According to PBEsol, CdSnZn2O4 (#44) has a hole effective mass (harmonic mean over directions) of 0.390 mₑ.
According to PBE+D3(BJ), Sn4ZrSe10 (#164) has a formation energy per atom of -0.57 eV atom⁻¹.
According to PBE, CrN (chromium nitride) (#194) (remark: doubtful) has a N(E) within ~0.2 eV of E_F of 0.747 states/eV per atom and a Fermi-surface average of v_F of 3.461 10⁵ m/s.
At the PBEsol level, Sc4Se3Te3 (#5) shows a cell volume per atom of 25.1 Å3/atom.
According to PBE, TiTaC2 (#25) has a N(E) within ~0.2 eV of E_F of 0.820 states/eV per atom.
According to PET-OMat-S (machine-learned potential), AgInSn2 (P-3m1) has a lowest ω_opt(Γ) (< 0 if imaginary) of 30.52 1/cm.
At the B3LYP level, Cs3Sb (Fm-3m) (at 2 GPa) shows a calculated smallest direct gap of 2.295 eV. In experiments on Cs3Sb (alloy, Fd-3m) at ambient pressure, the band gap is 1.6 eV (300 K).
At the PBE level, Sr3HfTi2O9 (#123) (+2.25% [100]/[001] shear strain) shows a shearing stress of 2.147 GPa.
At the PET-OMat-S (machine-learned potential) level, CoNiGeSi (#4) (biaxially strained by -1.5% in the (100) plane) shows a strain-induced change in total energy of 3.963 meV per atom and a ⟨σ_∥⟩ (tension positive) of -3.594 GPa.
At the PBE+U level, Ca2Fe3O5 (#12) shows a lattice parameter along the a axis of 5.126 angstrom, a cell parameter along the b axis of 19.23 angstrom, a c-axis lattice parameter of 3.199 angstrom and a lattice angle β of the conventional cell of 128.2 °.
According to PET-OMAD-S (machine-learned potential), Zr3Si3P8 (P-6) has a formation energy per atom of -0.23 eV atom⁻¹.
At the LDA level, TeI2 (P42/mnm) shows an electron effective mass m* of 0.35 mₑ.
According to PBE, a sheet of CdI2 (cadmium iodide) (biaxial in-plane strain ε = +1%) has a calculated bandgap of 2.51 eV.
At the PBE level, Ca3BiVO7 (#107) shows a mass density of 4.729 g/cm3, an average nearest-neighbor distance of 2.079 angstrom, a lattice parameter along the a axis of 4.138 angstrom, a c-axis lattice parameter of 20.19 angstrom and a ⟨d_NN⟩ (Bi site, 6-fold coordination) of 2.145 angstrom.
According to PBE, TaVSe5 (I4mm) has a total magnetic moment per atom of 0.13 Bohr magnetons per atom.
At the PBE+D3(BJ) level, HgBeS2 (P4/mmm) shows a N(E) within ~0.2 eV of E_F of 0.248 states/eV per atom and a Fermi-surface average of v_F of 6.829 10⁵ m/s.
According to PBE, MnCo3 (#123) has a cell volume per atom of 10.6 Å3/atom.
At the BLYP level, CsPbI3 (cesium lead iodide) (#221) shows a ν_VRH of 0.302, a longitudinal wave velocity of the polycrystalline aggregate of 2.145 km/s, an isotropic aggregate V_S of 1.143 km/s and a θ_D from elastic constants of 98.92 K.
According to LAK, Sr2GaTaO6 (strontium gallium tantalate) (#225) has a cell volume per atom of 12.6 Å3/atom. Experiment gives Sr2GaTaO6 (I4/m) a volume of 12.27 Å³/atom (298 K, diffraction).
According to PBE, Ti2GaAl (#123) (biaxially strained by +0.75% in the (001) plane) has a lattice parameter along the a axis of 2.847 angstrom, a c-axis lattice parameter of 7.966 angstrom, a mass density of 4.948 g/cm3, an average nearest-neighbor distance of 2.819 angstrom, a shortest Ti–X distance (X in the first shell) of 2.810 angstrom and a longest center-to-vertex distance in the Ti coordination polyhedron of 2.854 angstrom.
According to rev-vdW-DF2, Ge2BiGaTe5 (#156) (ordering with P3m1 symmetry, 30% of pairs unlike) has a mass density of 6.732 g/cm3, an average nearest-neighbor distance of 2.923 angstrom, a lattice parameter along the a axis of 4.211 angstrom and a c-axis lattice parameter of 34.11 angstrom.
According to PBE, Li2NbBiO6 (#148) (biaxially strained by +1.5% in the (0001) plane) has a calculated smallest direct gap of 1.384 eV.
At the PBE level, ZnSiO3 (Pnma) shows an incompressibility of 239 GPa. Experiment gives ZnSiO3 (high-pressure P21/c clinopyroxene) a bulk modulus of 68 GPa (high-pressure phase, K0 referred to zero pressure).
At the PBEsol level, Li6AsO5Cl (F-43m) shows a calculated smallest direct gap of 3.790 eV.
According to PBE0@PBE, In3GaP4 (#215) (ε_[110] = -3.6%, uniaxial) has a calculated smallest direct gap of 2.171 eV. Experiment gives In0.75Ga0.25P (P63mc) a band gap of 1.6 eV (nanostructure, 10 K, photoluminescence assigned to band-to-band emission).
At the PET-OMAD-S (machine-learned potential) level, a sheet of BiSbSeTe2 (biaxial in-plane strain ε = +2%) (remark: without LO-TO splitting) shows a top zone-centre optical mode of 173 1/cm.
According to PBEsol, D022 TaPd3 has a basal-plane ρλ of 13.91 10⁻¹⁶ Ω m² and a c-axis resistivity scaling figure of merit (ρ_0λ) of 16.83 10⁻¹⁶ Ω m².
According to MACE-MPA-0 (machine-learned potential), Hf2NbO6 (#164) has a cell volume per atom of 10.8 Å3/atom.
At the HSE06@PBE level, GaAlN2 (P3m1) (+2% biaxial strain in the (0001) plane) shows a calculated bandgap of 3.92 eV.
At the PBEsol level, Nb4CN3 (#164) (ε_[0001] = +0.5%, uniaxial) shows a cell volume per atom of 10.8 Å3/atom.
According to PBEsol, BaSr2Sn3O6 (#5) (fixed BaSr2Co3O6 cell) has a calculated bandgap of 0.00 eV.
At the PBE level, Cs3BiSbBr9 (P3m1) (+1.2% uniaxial strain along [1-100]) shows a lattice parameter along the a axis of 8.253 angstrom, a c-axis lattice parameter of 9.988 angstrom, a mass density of 4.114 g/cm3, an average nearest-neighbor distance of 3.060 angstrom, a shortest Bi–X distance (X in the first shell) of 2.780 angstrom and a longest center-to-vertex distance in the Bi coordination polyhedron of 3.002 angstrom.